Ru3Pd3Ge2Si in P-6 by r²SCAN+SOC (remark: doubtful: it includes the strain energy of another functional's geometry) -> formation energy per atom -0.22 eV per atom
Ba$_{2}$MgTeO$_{6}$ in C2/m, #12, in the Sr$_{2}$MgTeO$_{6}$ lattice by OFR2 -> calculated smallest direct gap 2.734 eV
Mo6PtCu in Pm-3 by DFT-PBEsol -> intrinsic resistivity at 300 K 36.4 uOhm cm
BaYSe$_{2}$F in P4/mmm, #123, (001) plane strained biaxially by -2% by DFT-PBEsol -> static relative permittivity 28.7
BaAgZnGa$_{2}$ in I-4m2, #119 by r²SCAN+SOC -> formation energy per atom -0.35 eV per atom
chalcopyrite CuBSe$_{2}$, (001) plane strained biaxially by +1% by DFT-HSE06 -> calculated band gap E$_{g}$ 2.35 eV
VNO$_{2}$F$_{6}$ in Cmmm, #65 by HSE06+D3(BJ) (remark: doubtful) -> electron effective mass 7.80 m0
Sc2RuIr in P4/mmm by r²SCAN+SOC -> volume per atom 16.4 Å³ per atom
Ti$_{2}$ZnGa in I4/mmm, #139 by DFT-PBEsol -> lowest q = 0 optical phonon frequency ν$_{opt}$ (minus sign if imaginary) 172.1 1/cm, ab-plane electron-phonon resistivity at 300 K 19.09 uOhm cm, phonon resistivity ρ$_{ph}$ parallel to c at T = 300 K 51.22 uOhm cm, λ 0.336, electron MFP at 300 K 4.667 nm
Rb$_{6}$Au$_{4}$BrCl in I4/mmm, #139, in the Cs$_{6}$Au$_{4}$BrCl lattice by vdW-DF-C09 -> calculated smallest direct gap 1.208 eV
PbMg$_{4}$SeTe$_{4}$ in I4/mmm, #139, under 4 GPa pressure by SCAN+rVV10 -> calculated band gap E$_{g}$ 0.73 eV
D022 TaNi$_{3}$ in I4/mmm, #139, (100) plane strained biaxially by -1.2% by DFT-r2SCAN -> volume per atom 11.9 Å³ per atom; vs experiment: unstrained TaNi3 (I4/mmm): volume = 12.26 Å³/atom (diffraction)
ScHfTaO$_{6}$ in P4$_{2}$nm, #102, +4.5% strain along [100], no Poisson relaxation by DFT-PBEsol -> strain energy E$_{s}$ 19.50 meV/atom, σ (uniaxial, tension positive) 11.28 GPa
AgCuHgPbTe$_{4}$ in I-4, #82 by PET-OMat-S (machine-learned potential) -> elastic constant C$_{44}$ 16.63 GPa, Poisson's ratio (Hill) 0.364, polycrystalline longitudinal sound velocity 2.822 km/s, aggregate shear-wave velocity V$_{S}$ 1.306 km/s, Debye temperature (elastic) 135.4 K
BaMn$_{2}$Sn$_{2}$ in I4/mmm, #139, +0.75% shear, axes [100] and [001] by HISS -> calculated band gap E$_{g}$ 0.00 eV
wurtzite ZnS in P6$_{3}$mc, #186, +2.25% strain along [1-100], no Poisson relaxation by SCAN0 -> calculated smallest direct gap 4.294 eV; vs experiment: unstrained ZnS (2H, P63mc): band gap = 3.91 eV (2 K, gap at Gamma)
Sc2Pd3Sn2 in R3m by DFT-HSE06 -> formation energy per atom -1.03 eV per atom
AuPbSb in F-43m, #216 by DFT-HSE06 -> calculated band gap E$_{g}$ 0.00 eV
ZrPtAg$_{2}$ in Cmcm, #63 by DFT-PBEsol -> electronic density of states near the Fermi level (within about 0.2 eV) 0.547 states/eV per atom, Hill shear modulus 37.49 GPa, Young's modulus E in the Hill approximation 103.2 GPa, Poisson's ratio (Hill) 0.376, polycrystalline longitudinal sound velocity 3.970 km/s, aggregate shear-wave velocity V$_{S}$ 1.771 km/s
ZrNbCu2Si4 in P4mm by r²SCAN+SOC -> volume per atom 14.7 Å³ per atom
Na$_{2}$PbGeCl$_{6}$ in R3, #146 by MACE-MPA-0 (machine-learned potential) -> Hill shear modulus 5.85 GPa, Young's modulus E in the Hill approximation 14.51 GPa, elastic constant C$_{11}$ 18.35 GPa, elastic constant C$_{12}$ 7.37 GPa, elastic constant C$_{13}$ 4.71 GPa, elastic constant C$_{33}$ 14.64 GPa
Ti$_{3}$Nb$_{2}$Zn in Cmmm, #65, in the Ti$_{3}$Mo$_{2}$Zn lattice by rSCAN -> calculated band gap E$_{g}$ 0.00 eV
Ta$_{6}$Cr$_{2}$MoCo$_{3}$ in Immm, #71 by SevenNet-l3i5 (machine-learned potential) -> Hill shear modulus 43.87 GPa, Young's modulus E in the Hill approximation 123.0 GPa, Poisson's ratio (Hill) 0.403, polycrystalline longitudinal sound velocity 4.451 km/s, aggregate shear-wave velocity V$_{S}$ 1.798 km/s, Debye temperature (elastic) 246.3 K
VNi$_{5}$ in P-62m, #189 by vdW-DF-cx -> electronic density of states near the Fermi level (within about 0.2 eV) 1.070 states/eV per atom
PtPd$_{3}$ in Cmmm, #65 by DFT-PBEsol -> volume per atom 14.6 Å³ per atom
otavite (CdCO$_{3}$), under 4.5 GPa pressure by HSE06+BSE -> electron–hole binding energy of the lowest direct excitonic state 1.005 eV, index of refraction n at a wavelength of 589 nm accounting for electron-hole attraction 1.911; vs experiment: CdCO3 (R-3c) at ambient pressure: refractive index = 1.605 (at 589 nm, along c, tabulated mineral optical data)
ordered Sn$_{0.5}$Ge$_{0.5}$O in P4mm, #99 by rVV10 -> largest normal-mode wavenumber at the simulation cell's Brillouin-zone center 513.8 1/cm
NaLi$_{2}$BiI$_{6}$ in R3, #146 by rSCAN -> calculated band gap E$_{g}$ 3.06 eV
Lu2Ni2Al in Immm by DFT-PBEsol -> electronic density of states near the Fermi level (within about 0.2 eV) 0.648 states/eV per atom
Ga$_{4}$Al$_{3}$PAs$_{6}$ in R3m, #160 by MACE-MPA-0 (machine-learned potential) -> bulk modulus 75 GPa
CaLuNO in Pmma, #51 by DD-RSH-CAM -> calculated smallest direct gap 3.225 eV
NbSn$_{2}$PtSe$_{8}$ in P2/m, #10 by HSE12s -> calculated band gap E$_{g}$ 0.00 eV